First-principles data

Compound & Space group & Case & Method & Remark & Result & measured \\
\hline
orthorhombic In4PSb3 & Amm2, no. 38 & - & PET-OMat-S (machine-learned potential) & without LO-TO splitting & top optical phonon 261 cm-1 & - \\
Rb2VCrF8 & P2/c & - & PBE+U & - & energy of formation -3.16 eV/atom & - \\
Li2Eu3Ni6 & Im-3m & - & PBE+U & - & largest spin moment on one atom 6.800 μB & - \\
CdSe & Fm-3m & - & PBE+D3 & - & volume 23.0 Å³/atom & CdSe (P63mc): volume 28.05 Å³/atom (diffraction) \\
orthorhombic InGa2P3 & Imm2, no. 44 & pressure: 2 GPa & PBEsol & - & lowest optical phonon at the zone centre (negative if imaginary) 73.13 cm⁻¹; mean electronic relative permittivity 10.72; long-wavelength refractive index (mean over directions) 3.274 & - \\
rhombohedral YAlO3 & R-3c, no. 167 & - & r2SCAN & doubtful: it includes the strain energy of another functional's geometry & energy relative to the Imma structure 1.16 meV/atom & - \\
orthorhombic InGa2PAs2 & Imm2, no. 44 & (001) in-plane biaxial strain of -3% & LDA & - & mean electron mass 0.04 m_e & - \\
monoclinic Pb2SSe & C2/c, no. 15 & - & PBEsol0 & - & computed band gap 1.22 eV & PbS0.5Se0.5 (alloy, Fm-3m): band gap 0.33 eV (300 K) \\
rhombohedral Hf2Ti3N5 & R-3m, no. 166 & (0001) in-plane biaxial strain of +2% & PBE & - & density of states within about 0.2 eV of the Fermi level 0.397 states/eV per atom; energy relative to the unstrained cell 11.62 meV/atom; mean in-plane stress, positive in tension 8.801 GPa & - \\
tetragonal W2MoGeSi5 & I4mm, no. 107 & - & PBEsol & - & density of states within about 0.2 eV of the Fermi level 0.101 states/eV per atom & - \\
monoclinic Na2H3CO4F & P2_1/m, no. 11 & (010) in-plane biaxial strain of -1% & r2SCAN & - & lattice constant a 4.969 Å; lattice constant b 6.231 Å; lattice constant c 7.034 Å; density 2.294 g/cm³; mean distance to the nearest neighbour 1.356 Å; shortest distance from Na to its first shell of neighbours 2.318 Å & - \\
tetragonal YAlGa2N4 & I-4, no. 82 & uniaxial ε_[001] = +1.6%, ε⊥ = 0 & r2SCAN & - & mean electron mass 0.26 m_e & - \\
27R-SiC & - & - & MEAM (force field) & - & volume 10.4 Å³/atom & volume 10.34 Å³/atom (27-layer polytype, diffraction) \\
TiSe2 & - & 2D slab & PET-MAD-S 1.6 (machine-learned potential) & - & mean in-plane Young's modulus of the sheet 64.11 N/m & - \\
trigonal B5Al3N8 & P3m1, no. 156 & - & MACE-MPA-0 (machine-learned potential) & - & volume 7.7 Å³/atom & - \\
B2 NiAl & Pm-3m & - & EAM (force field) & - & volume 11.4 Å³/atom & volume 11.96 Å³/atom (diffraction) \\
trigonal PtNiTe2 & P-3m1, no. 164 & - & PBE & - & density of states within about 0.2 eV of the Fermi level 0.647 states/eV per atom & - \\
ZnSiO3 & Ibam & -1.5% biaxial strain in the (001) plane & HSE06@PBE & - & computed band gap 5.48 eV & - \\
wurtzite GaP & - & - & CHGNet 0.3.0 (machine-learned potential) & - & shear modulus (Hill average) 16.12 GPa; Young's modulus (Hill average) 45.58 GPa; elastic constant C11 116.6 GPa; elastic constant C12 72.06 GPa; elastic constant C13 72.59 GPa; elastic constant C33 124.4 GPa & GaP (F-43m): shear modulus 56.5 GPa, Young's modulus 142 GPa \\
tetragonal V2Al5 & P4/mbm, no. 127 & -0.5% axial strain in the [100] direction & LDA & - & density of states within about 0.4 eV of the Fermi level 0.601 states/eV per atom & - \\
rhombohedral Ga4AlP5 & R3m, no. 160 & - & GFN1-xTB (tight binding) & - & lowest optical phonon at the zone centre (negative if imaginary) 51.23 cm⁻¹ & - \\
orthorhombic MoW2S9 & Cmmm, no. 65 & pressure: 4 GPa & PBEsol & - & density of states within about 0.4 eV of the Fermi level 0.588 states/eV per atom & - \\
trigonal Li2CuN & P3m1, no. 156 & - & PET-MAD-S 1.6 (machine-learned potential) & - & shear modulus (Hill average) 38.34 GPa; Young's modulus (Hill average) 97.31 GPa; elastic constant C11 129.2 GPa; elastic constant C12 28.66 GPa; elastic constant C13 28.31 GPa; elastic constant C33 219.8 GPa & - \\
monoclinic HfZrO4 & Pc, no. 7 & (001) in-plane biaxial strain of -0.5% & PBEsol & - & computed band gap 4.00 eV & - \\